Calculated properties

## intermetallic SrIr$_{2}$Al$_{3}$ (Cmcm)
r2SCAN results
magnitude of the Ir quadrupole coupling constant: 619 MHz
highest NQR transition frequency for Ir: 310 MHz

## LaLuO$_{3}$/Ba$_{0.5}$Pb$_{0.5}$HfO$_{3}$ interface grown on Ba$_{0.5}$Pb$_{0.5}$HfO$_{3}$(001)
a dielectric-dependent hybrid+SOC results
remark: the hole barrier from the first layer into the second missed its lab check
valence band step from Ba$_{0.5}$Pb$_{0.5}$HfO$_{3}$ to LaLuO$_{3}$: -0.203 eV

## HgCo2Cl6 (C2/c)
r2SCAN+U+rVV10 results
zz component of the Hg electric-field-gradient tensor in its principal axis system: 20.5 ×10²¹ V/m²
mercury electric field gradient (EFG) asymmetry parameter: 0.51
magnitude of the Hg quadrupole coupling constant: 192 MHz
highest NQR transition frequency for Hg: 99.8 MHz

## calcium indium nitride (Ca$_{3}$InN$_{3}$) (Cmcm)
r2SCAN results
polaron effective mass m*$_{p}$ (electron): 0.29 mₑ
polaron mass for holes: 0.93 mₑ

## Ba$_{5}$Nb$_{2}$O$_{11}$ (C2/c), hole-type charge carriers
HSE06+SOC results
maximum power factor divided by relaxation time at room temperature: 5.3 ×10¹⁰ W/(m K² s)
maximum power factor divided by relaxation time at 600 K: 6.5 ×10¹⁰ W/(m K² s)
maximum power factor divided by relaxation time at 900 K: 5.8 ×10¹⁰ W/(m K² s)

## diyttrium tricarbonate (I2$_{1}$3)
r2SCAN results
rms atomic displacement of yttrium per Cartesian direction at 0 K: 0.037 Å
rms atomic displacement of carbon per Cartesian direction at 0 K: 0.054 Å
rms atomic displacement of oxygen per Cartesian direction at 0 K: 0.066 Å

## calcium hafnium zirconium oxide (Ca$_{2}$HfZrO$_{6}$) (P2$_{1}$/c), $\mathrm{Nb_{Zr}}$ center
r2SCAN with HSE06 band edges results
remark: further charges may be stable
ZPL energy for hole capture by the 0 charge state: 4.54 eV

## potassium chromium vanadium selenide (KCr$_{4}$VSe$_{8}$) (P$\bar{1}$)
r2SCAN results
NN Cr–Se separation: 2.49 Å
NN V–Se separation: 2.52 Å
NN K–Se separation: 3.46 Å

## lithium radium vanadium fluoride (LiRaVF$_{6}$) (C2)
r2SCAN+SOC results
magnetocrystalline anisotropy K: 0.021 MJ/m³
MAE: 0.018 meV per magnetic atom

## intermetallic SrFe$_{2}$Al$_{3}$ (Cmcm)
r2SCAN+SOC results
Fe orbital moment for magnetization along the a axis: 0.057 μ_B
Fe orbital magnetic moment (spin quantization axis along b): 0.064 μ_B

## Al$_{2}$Ga$_{3}$P$_{3}$S$_{3}$ (Pmm2), $\mathrm{V_{Ga}}$ center, site 1a at 0 0 0
HSE06 results
(2-/3-) charge transition level above the VBM: 1.45 eV
(2-/3-) charge transition level below the CBM: 1.22 eV

## lithium chromium vanadium oxide (LiCrV$_{2}$O$_{7}$) (C2)
r2SCAN+SOC results
orbital contribution to the Cr magnetic moment with spins oriented along [1 0 0.73]: -0.026 μ_B

## intermetallic Ni$_{5}$AuZn$_{4}$ (P4/mmm), 197Au Mössbauer resonance
r2SCAN results
Mössbauer quadrupole splitting of gold: 0.24 mm/s
zz component of the Au electric-field-gradient tensor in its principal axis system: 2.26 ×10²¹ V/m²
gold electric field gradient (EFG) asymmetry parameter: 0.00

## calcium vanadium nitride (Ca$_{2}$VN$_{3}$) (C2/c)
GW (G₀W₀@r2SCAN) results
computed E$_{gap}$: 2.71 eV

## Al$_{0.5}$Ga$_{0.5}$N/In$_{0.25}$Al$_{0.75}$N interface grown on GaN(0001)
HSE06+SOC results
remark: the electron barrier from the first layer into the second missed its lab check
conduction band step from Al$_{0.5}$Ga$_{0.5}$N to In$_{0.25}$Al$_{0.75}$N: -0.545 eV

## Li (Im-3m)
rVV10 results
G$_{iso}$: 4.45 GPa
isotropic modulus of elasticity E: 12.1 GPa
effective isotropic Poisson ratio: 0.360
C$_{11}$: 15.4 GPa
C$_{12}$: 13.9 GPa
C$_{13}$: 13.9 GPa
experimental value: shear modulus 4.24 GPa (bcc, 298 K), Young's modulus 11.7 GPa (bcc), Poisson's ratio 0.381 (acoustic pulse-echo), C11 13.5 GPa (bcc, 298 K), C12 11.44 GPa (bcc, single crystal, 298 K)

## Mg4CuAu2 (R-3m)
r2SCAN results
magnitude of the Au quadrupole coupling constant: 19.8 MHz
highest NQR transition frequency for Au: 9.92 MHz

## Sr3FeN3 (Cmcm)
r2SCAN results
square root of the a-axis mean-square displacement of Sr at 298 K: 0.094 Å
u$_{rms}$(Sr) along b at 298 K: 0.087 Å
rms vibrational amplitude of strontium in the c direction at 298 K: 0.085 Å
square root of the a-axis mean-square displacement of Fe at 298 K: 0.085 Å
u$_{rms}$(Fe) along b at 298 K: 0.072 Å
rms vibrational amplitude of iron in the c direction at 298 K: 0.075 Å

## zinc indium molybdenum fluoride (ZnInMoF$_{6}$) (P312)
r2SCAN+U results
rms vibrational amplitude of zinc in the c direction at 298 K: 0.166 Å
rms displacement of Zn perpendicular to c at 298 K: 0.117 Å
rms vibrational amplitude of indium in the c direction at 298 K: 0.180 Å
rms displacement of In perpendicular to c at 298 K: 0.177 Å
rms vibrational amplitude of molybdenum in the c direction at 298 K: 0.146 Å
rms displacement of Mo perpendicular to c at 298 K: 0.111 Å

## Os$_{2}$Hg$_{2}$O$_{7}$ pyrochlore
r2SCAN results
zz component of the Hg electric-field-gradient tensor in its principal axis system: -25.9 ×10²¹ V/m²
mercury electric field gradient (EFG) asymmetry parameter: 0.07
magnitude of the Hg quadrupole coupling constant: 242 MHz
highest NQR transition frequency for Hg: 121 MHz
zz component of the Os electric-field-gradient tensor in its principal axis system: -5.03 ×10²¹ V/m²
osmium electric field gradient (EFG) asymmetry parameter: 0.52

## iridium iron silicide (Ir$_{2}$FeSi) (P4/mmm)
r2SCAN+SOC results
orbital moment of Ir for c-axis magnetisation: 0.005 μ_B
orbital moment of Fe for c-axis magnetisation: 0.066 μ_B
Ir orbital moment for magnetization along the a axis: 0.010 μ_B
Fe orbital moment for magnetization along the a axis: 0.085 μ_B

## Mn2NiPtN (No. 123)
r2SCAN+SOC results
magnetocrystalline anisotropy K: 2.47 MJ/m³
MAE: 0.46 meV per magnetic atom

## Al(111)/1L-α-In$_{2}$Se$_{3}$ (octahedral In down)
r2SCAN+rVV10 results
VL shift on addition of the two-dimensional layer: -0.177 eV

## K3NbSe4 (Pnma), Tm on K's site, site 8d at 0.06 0.55 0.29
HSE06 results
remark: further charges may be stable; 4f levels left out
(+/0) charge transition level above the VBM: 1.95 eV
(+/0) charge transition level below the CBM: 0.71 eV